orthorhombic YTiO3 / r2SCANh / ΔH_f -3.59 eV atom⁻¹
portlandite (hydrated lime) / PBE0 / ΔH_f -1.95 eV atom⁻¹ [measured: formation enthalpy -986.1 kJ/mol (298.15 K, assessed experimental reference value)]
orthorhombic lead hafnium oxide (Pbam, #55) / optB86b-vdW / ΔH_f -2.71 eV atom⁻¹
chalcopyrite magnesium silicon diphosphide (I-42d, #122) / r2SCAN+D3 / ΔH_f -0.53 eV atom⁻¹
CsCeCdSe3 (Cmcm, #63) / rev-vdW-DF2 / ΔH_f -1.34 eV atom⁻¹
LaIn3 (Pm-3m, #221) / PBEsol / ΔH_f -0.52 eV atom⁻¹ [measured: formation enthalpy -209 kJ/mol (AuCu3 type, 298 K, calorimetry)]
cubic elpasolite Cs2KMnF6 / MS2 / ΔH_f -2.78 eV atom⁻¹
rock-salt NaBr (Fm-3m) / SCAN / ΔH_f -1.79 eV atom⁻¹ [measured: formation enthalpy -361 kJ/mol, or -1.871 eV/atom (compiled standard enthalpy)]
K3SmGa3B12S12I (P6322) / r²SCAN / ΔH_f -0.94 eV atom⁻¹
pyrite-type platinum diantimonide / r2SCAN+D4 / ΔH_f -0.54 eV atom⁻¹ [measured: formation enthalpy -161 kJ/mol (at 298 K, by direct synthesis calorimetry)]
InCl3 (C2/m) / B3LYP (remark: it relaxed far from the starting structure) / ΔH_f -1.23 eV atom⁻¹ [measured: formation enthalpy -128.5 kcal/mol (298 K)]
Cs2Sb (Pnma, #62) / PBE (remark: it relaxed far from the starting structure) / ΔH_f -0.41 eV atom⁻¹
cubic cesium tin(IV) bromide / rVV10 / ΔH_f -1.27 eV atom⁻¹
phenakite-type dilithium molybdate / SCAN / ΔH_f -2.34 eV atom⁻¹ [measured: formation enthalpy -363.36 kcal/mol (298 K)]
layered perovskite strontium pyroniobate (Cmc21, #36) / HSE06+D3 / ΔH_f -3.07 eV atom⁻¹
B2 nickel monoaluminide (Pm-3m, #221) / HSEsol / ΔH_f -0.76 eV atom⁻¹ [measured: formation enthalpy -28.3 kcal/mol (CsCl type, 298 K)]
BaSnS2 (P21/c, #14) / HSE06 / ΔH_f -1.42 eV atom⁻¹
CsCl-type caesium auride (Pm-3m, #221) / LAK / ΔH_f -0.71 eV atom⁻¹
alpha-quartz-type gallium orthoarsenate / BEEF-vdW / ΔH_f -1.47 eV atom⁻¹ [measured: formation enthalpy -240.6 kcal/mol (298 K)]
CsCl-type ruthenium monoaluminide / r²SCAN / ΔH_f -0.72 eV atom⁻¹ [measured: formation enthalpy -124 kJ/mol (give or take 0.017, by direct synthesis calorimetry)]
pyrite-type NiSe2 (Pa-3) / r2SCAN+D3 / ΔH_f -0.35 eV atom⁻¹ [measured: formation enthalpy -109 kJ/mol (give or take 0.044, at 298 K)]
Ba2B6O9(OH)4 (P21, #4) / vdW-DF3-opt2 / ΔH_f -2.41 eV atom⁻¹
O3-LiVO2 / r²SCAN / ΔH_f -2.55 eV atom⁻¹
yttrium hypocarbide electride / vdW-DF-cx / ΔH_f -0.37 eV atom⁻¹
iridium sesquisulfide (Pbcn, #60) / MS2 / ΔH_f -0.32 eV atom⁻¹ [measured: formation enthalpy -234 kJ/mol]
EuZnGeS4 (Fddd, #70) / BLYP / ΔH_f -0.98 eV atom⁻¹
orthorhombic lanthanum rhodium oxide / B3LYP / ΔH_f -2.44 eV atom⁻¹
thulium nickel borocarbide (I4/mmm, #139) / PBE / ΔH_f -0.52 eV atom⁻¹
orthorhombic strontium zirconium oxide (Pnma, #62) / LAK / ΔH_f -3.60 eV atom⁻¹ [measured: formation enthalpy -1778.2 kJ/mol (298 K)]
LaAl (Cmcm, #63) / r2SCAN+D3 / ΔH_f -0.46 eV atom⁻¹
double perovskite lanthanum magnesium titanate / r²SCAN / ΔH_f -3.58 eV atom⁻¹
NaInSe2 (R-3m, #166) / rev-vdW-DF2 / ΔH_f -0.81 eV atom⁻¹